compound, symmetry, system, method, remark, result, experiment
cubic Cd3N2, Ia-3, spin polarization neglected, DFT-r2SCAN, -, volume 15.9 A^3/atom, -
tetragonal TiZrPb2O6, I4mm, lead-site potassium, "the study of a defect (r²SCAN, against HSE06's band edges)", -, "formation energy of the defect with the Fermi level at mid-gap, under growth conditions that favour it -0.40 eV", -
D8m V5Si3(102) slab, -, -, DFT-r2SCAN, -, surface formation energy 2.61 J m-2, -
tetragonal Pt2Ni9Sb, P4/mmm, -, DFT-r2SCAN, -, calculated bandgap 0.00 eV, -
orthorhombic AgNa4Cl5, Immm, -, an optimally tuned hybrid (PBE-based), -, tuned amount of Fock exchange in the short range 40.1 %; ⟨r²⟩ − ⟨r⟩² of the Wannier function used for tuning 0.76 Å², -
orthorhombic Zn2CdMg2Se5, Imm2, -, DFT-HSE06, -, calculated bandgap 2.45 eV, -
cubic ZnMg2, Fm-3m, -, DFT-r2SCAN, -, calculated bandgap 0.00 eV, -
6H-SiC, -, silicon-site aluminum, "r²SCAN, against HSE06's band edges", -, acceptor ionisation energy (EA − EV) 0.28 eV; depth of the defect's deepest level from the nearer band edge 0.28 eV, -
L12 Cu3Au, Pm-3m, (100) surface, RPBE, -, surface formation energy 1.09 J m-2, -
In16As15N, I-43m, -, DFT-HSE06, -, calculated bandgap 0.16 eV, -
tetragonal TaHfN, P4/nmm, interstitial oxygen atom, DFT-r2SCAN, -, binding energy (BE) of one additional O atom 3.14 eV; ΔV_rel(O_i) 3.6 Å³; O-induced change in net cell magnetic moment (one atom added) 0.00 μ_B, -
tetragonal SnHgCuAgTe4(121) slab, I-4, -, r²SCAN+rVV10, -, surface formation energy 0.45 J m-2, -
orthorhombic InBiO3, Pna21, -, DFT-HSE06, -, calculated direct band gap 4.37 eV; crystallographic density Dx 8.71 g/cm^3, -
monoclinic Nb2Ti2C3, C2/m, -, DFT-r2SCAN, -, B0 220 GPa, -
tetragonal NbZr2Ge2(201) slab, P4/mbm, -, DFT-r2SCAN, -, electron work function 4.17 eV, -
RaPbCl2F2, P4mm, (101) surface, DFT-r2SCAN, -, surface formation energy 0.37 J m-2, -
tetragonal CoO2, I4/m, -, DFT-HSE06, -, magnetization M 0.00 Bohr magnetons per atom, -
orthorhombic V3C, Cmcm, -, DFT-r2SCAN, -, formation energy per atom -0.40 eV/atom, -
tetragonal YSi2, -, interstitial hydrogen atom, DFT-r2SCAN, sensitive to the k-mesh, binding energy (BE) of one additional H atom -0.74 eV, -
trigonal MnZn3S4, P3m1, -, DFT-HSE06, -, calculated bandgap 3.44 eV, -
tetragonal NbSiO4, I41/amd, interstitial silver atom, DFT-r2SCAN, -, binding energy (BE) of one additional Ag atom -6.01 eV; ΔV_rel(Ag_i) 18.0 Å³; Ag-induced change in net cell magnetic moment (one atom added) 1 μ_B, -
hexagonal ZnCaOS, P63mc, -, DFT-HSE06, -, calculated bandgap 3.96 eV, band gap 3.7 eV (experimental value quoted from Sambrook et al. 2007)
orthorhombic SnCu2SeS2, Cmc21, -, DFT-r2SCAN, -, volume 21.0 A^3/atom, -
tetragonal HgRb2Cl2F2(001) slab, I4/mmm, -, r²SCAN+rVV10, -, semilocal electron affinity χ = E_vac − EC 3.77 eV; depth of the valence band maximum below the vacuum level in semilocal DFT 6.40 eV, -